Calculated properties

compound  symmetry  system  measured  theory  remark  result
tetragonal BiOI  -  -  -  r2SCAN+rVV10  the highest polar mode's  νTO(Γ) 449 cm-1
tetragonal KO₂  -  -  -  PBE0  -  calculated direct band gap 3.42 eV
tetragonal scheelite BiVO₄  #88  -  -  rVV10  -  formation energy from the elements -2.16 eV/atom
NaV2O5  Pmmn  -  -  revPBE  -  V spin magnetic moment ms 0.33 μB
orthoferrite TbFeO₃  -  -  -  revPBE+D3  in its own antiferromagnetic order; 4f moments left out  net magnetic moment μ 0.00 μB per atom
CoPdO₂ delafossite  -  -  -  LDA  -  orientation-averaged shear modulus G 97.8 GPa; polycrystalline Young's modulus E 260 GPa; effective isotropic Poisson ratio 0.331; elastic constant C11 369 GPa; elastic constant C12 156 GPa; elastic constant C13 177 GPa
hcp Y  -  -  -  optB86b-vdW  -  Y spin magnetic moment ms 0.00 μB
SmAlO₃  #62  -  -  optB86b-vdW  -  elastic constant C33 382 GPa; elastic constant C44 141 GPa; elastic constant C66 143 GPa
Ca₂CuO₃  #71  -  -  r2SCAN  -  orientation-averaged shear modulus G 70.8 GPa; effective isotropic Poisson ratio 0.263; elastic constant C11 194 GPa; elastic constant C12 38.1 GPa; elastic constant C13 51.8 GPa; elastic constant C33 277 GPa
LiZnPO4  Cc  -  -  revPBE+D3  -  formation energy from the elements -2.06 eV/atom
eskolaite (Cr₂O₃)  -  -  -  r2SCAN+U, harmonic  without LO-TO splitting  top zone-centre optical mode 678 cm-1
LBO (LiB₃O₅)  #33  -  band gap 7.78 eV (298 K, direct)  PBE+D3  -  calculated direct band gap 6.48 eV
D022 VPt3  I4/mmm  -  saturation moment per atom 0.025 μB (4.2 K, high-field magnetization to 150 kOe)  OFR2  -  net magnetic moment μ 0.22 μB per atom
Ti₃GeC₂  #194  -  -  HSE06  -  elastic constant C33 367 GPa; elastic constant C44 148 GPa; elastic constant C66 146 GPa
B2 TiFe  -  -  volume 13.18 Å³/atom (diffraction)  rVV10  -  volume 13.0 Å³/atom
δ-Y₂S₃  -  -  -  PBE+D3  -  unit cell dimension a 10.117 Å; lattice constant b 3.984 Å; unit-cell parameter c 17.445 Å; β 98.66 deg
InBr  #63  -  volume 32.67 Å³/atom (diffraction)  optB88-vdW  -  volume 32.8 Å³/atom
CuHg(SeO₃)₂  #14  -  volume 14.51 Å³/atom (293 K, diffraction)  r2SCAN+D3  -  volume 14.4 Å³/atom
Cs₂MgSn₃Se₈  #19  -  volume 33.29 Å³/atom (293 K, diffraction)  HSE06  it relaxed far from the starting structure  volume 37.0 Å³/atom
CsBi₄Te₆  #12  -  volume 36.49 Å³/atom (293 K, diffraction)  revTPSS  -  volume 37.2 Å³/atom
hexagonal CrH  -  -  bulk modulus 248 GPa (298 K, DAC XRD compression)  vdW-DF2  -  bulk modulus B 215 GPa
Fe₂Mo₃O₈  #186  using the r2SCAN+U-optimized structure  band gap 1.0 eV (polar hexagonal A2Mo3O8 (kamiokite type), single crystal, optical transmittance)  LC-ωPBE  -  calculated direct band gap 7.74 eV
tetragonal CsPb2Br5  I4/mcm  -  -  rVV10  -  orientation-averaged shear modulus G 10.8 GPa; polycrystalline Young's modulus E 27.4 GPa; effective isotropic Poisson ratio 0.273; elastic constant C11 39.1 GPa; elastic constant C12 23.9 GPa; elastic constant C13 11.6 GPa
A-type Pr2O3  P-3m1  -  a = 3.857, c = 6.012 Å (hexagonal)  RPBE  -  unit cell dimension a 3.932 Å; unit-cell parameter c 6.241 Å
marcasite-type FeSe₂  -  -  Debye temperature 366 K (calorimetric)  r2SCANh  -  θD 487 K
Rb₂ZrF₆  #164  -  -  r2SCAN+rVV10  -  formation energy from the elements -3.71 eV/atom
alpha-MnMoO₄  -  -  volume 14.23 Å³/atom (diffraction)  r2SCAN+D3  D3 may have made this false  volume 14.0 Å³/atom
Al₂SiO₄(OH)₂  #62  -  -  SCAN  -  formation energy from the elements -2.65 eV/atom
coloradoite (HgTe)  -  cell and ions relaxed in r2SCAN+rVV10  bulk modulus 42.3 GPa  RPA  -  bulk modulus B 44 GPa
elpasolite Cs₂AgInCl₆  -  -  -  r2SCAN0  -  formation energy from the elements -1.73 eV/atom
D03 Fe₃Ga  -  -  a = 5.812 Å  optB86b-vdW  -  unit cell dimension a 5.708 Å
Cs2W3O9(TeO3)  P63  -  a = 7.328, c = 12.408 Å (296 K, diffraction)  PBE+D3  -  unit cell dimension a 7.382 Å; unit-cell parameter c 12.507 Å